| Formula | Space group | observed | Functional | Result |
|---|---|---|---|---|
| bastnäsite-(Y) (yttrium carbonate fluoride) | - | - | an estimate of Ce³⁺'s light (r2SCAN+U ΔSCF and a learned potential's force constants) | estimated Stokes shift of Ce³⁺ 0.34 eV; estimated width of each of Ce³⁺'s two emission bands at 300 K 263 meV |
| MnZrO3 | R3c | - | HSE | computed band gap 4.63 eV |
| Ta₅As₄ | I4/m, tetragonal | volume = 18.29 Å³/atom (diffraction) | r2SCAN+rVV10 | volume 18.3 Å³ per atom |
| Cd₈Si₈Sb₁₅O | C2, monoclinic | - | HSEsol | formation energy -0.02 eV per atom |